Formula; Symmetry; Case; experimental value; Functional; Remark; Result
In2O4SiZn; C2/m; -; -; DFT (r2SCAN); -; "power reflection coefficient at 589 nm 37.99 %; refractive index n (λ = 589 nm) 3.195; extinction coefficient κ (λ = 589 nm) 1.736; refractive index n (λ = 193 nm) 1.575; extinction coefficient κ (λ = 193 nm) 0.938"
Cu3FeNi3; I4mm; -; -; hybrid DFT (HSE06); doubtful: it relaxed to a cell whose proportions differ from the given one's by over 8%; cell volume per atom 12.0 Å³ per atom
Ni7Si; Fm-3m; under uniaxial strain of -2.4% in the [111] direction; -; DFT-PBEsol; -; cell volume per atom 10.3 Å³ per atom
CoPt2Ni8; C2/m; -0.5% biaxial strain in the (010) plane; -; DFT (r2SCAN); -; magnetic moment 0.76 μ_B/atom
Al5Co2Ta; I4/mmm; at p = 6 GPa; -; SCAN; -; N(E) within ~0.2 eV of EF 0.150 states/eV per atom
OSc2Zn; R-3m; -; -; HSE12; -; calculated energy gap 0.00 eV
Co4La3LuSn2; Amm2; -; -; SOGGA; -; magnetic moment 0.13 μ_B/atom
ordered K2Cd0.5Zn0.5Sn; C2/m; -; -; hybrid DFT (HSE06); -; calculated minimum vertical band gap 0.835 eV
FeNbPd4; Cmmm; -; -; DFT-PBEsol; -; calculated energy gap 0.00 eV
La2SnBr2; R-3m; -; -; r²SCAN+D3(BJ); -; directionally averaged hole effective mass (harmonic mean) 0.675 mₑ
Co2CrGaO6; R3; +1.6% (0001) biaxial strain, out-of-plane dimension fixed; -; DFT-PBEsol; -; "average nearest-neighbour interatomic distance 1.930 Å; shortest center-to-vertex distance in the Cr coordination polyhedron 1.951 Å; maximum first-shell bond length around chromium 1.975 Å"
InTe2; P-3m1; -; -; DFT (LDA); -; cell volume per atom 28.6 Å³ per atom
ZrSeTe; C2/m; -1.6% uniaxial strain along [010]; -; SOGGA; -; N(E) within ~0.2 eV of EF 0.184 states/eV per atom
RuCo2Ni; Cm; at 16 GPa; -; MACE-MPA-0 (machine-learned potential); -; cell volume per atom 11.1 Å³ per atom
O2Pu2Se; P-3m1; -; -; DFT (r2SCAN); -; E_form -3.12 eV per atom
Y2FeAu; P4/mmm; +0.75% biaxial strain in the (001) plane; -; LDA+SOC; -; "N(E) within ~0.2 eV of EF 0.745 states/eV per atom; magnitude of the largest atomic orbital magnetic moment 0.007 Bohr magnetons"
BrHMnO; Pmc2_1; same cell size and shape as HMnOCl; -; hybrid DFT (HSE06); -; calculated energy gap 3.98 eV
HfIr2Sc; Pm-3m; -; -; MS-B86bl; -; calculated energy gap 0.00 eV
ordered In0.6Al0.4P; C2/m; biaxially strained by -1.2% in the (001) plane; -; DFT (r2SCAN); -; "maximum first-shell bond length around aluminum 2.633 Å; strain component in the direction normal to (001) 0.930 %"
InNi5; P-62m; -; -; DFT (r2SCAN); -; "N(E) within ~0.2 eV of EF 1.175 states/eV per atom; spin polarisation near the Fermi level -61.60 %; largest atomic spin magnetic moment 0.542 Bohr magnetons"
VSi; P213; -; -; hybrid DFT (HSE06); -; "VRH Poisson's ratio 0.352; polycrystalline longitudinal elastic wave velocity vl 7.539 km s⁻¹; S-wave velocity of the polycrystalline material 3.599 km s⁻¹; elastic-constant Debye temperature TD 514.2 K"
Ba2Si3O8; P21; +1.5% biaxial strain in the (001) plane; -; PBEsol+D3(BJ); -; average electron effective mass 0.44 mₑ
Ba2NbO6Ti; P4/mmm; -; -; DFT (r2SCAN); -; E_form -3.33 eV per atom
Co2N; Pbcn; -; -; DFT (r2SCAN); -; E_form 0.20 eV per atom
BiS2Tl; R3m; -; -; DFT-PBEsol; -; average electron effective mass 0.17 mₑ
FeMoO6Sr2; P4/mmm; ordered, space group P4/mmm, 67% unlike pairs; FeMoO6Sr2 (I4/mmm): volume 12.28 Å³/atom (diffraction); DFT (r2SCAN); doubtful; cell volume per atom 12.4 Å³ per atom
ordered Mg0.5Zn0.5O; Cm; -; Mg0.5Zn0.5O (alloy): band gap 4.5 eV (film, metastable solid solution); PBEsol+D3; -; calculated energy gap 1.89 eV
C7H9NO2S; P1; -; -; HSE06+D3; doubtful; average electron effective mass 2.53 mₑ
Al3Hf4; P6/mmm; biaxially strained by +4.5% in the (0001) plane; -; DFT-PBEsol; -; cell volume per atom 19.9 Å³ per atom
TiPt4S4Se6; P3m1; -; -; rev-vdW-DF2; -; cell volume per atom 20.1 Å³ per atom
kyanite (Al2O5Si); -; -; band gap 9.4 eV (kyanite, 300 K, normal-incidence specular reflectance); PBE0@PBE; -; calculated minimum vertical band gap 8.592 eV
AgF4Li3Sr4Te4; I-42m; under uniaxial strain of -2% in the [110] direction; -; DFT (r2SCAN); -; calculated energy gap 2.86 eV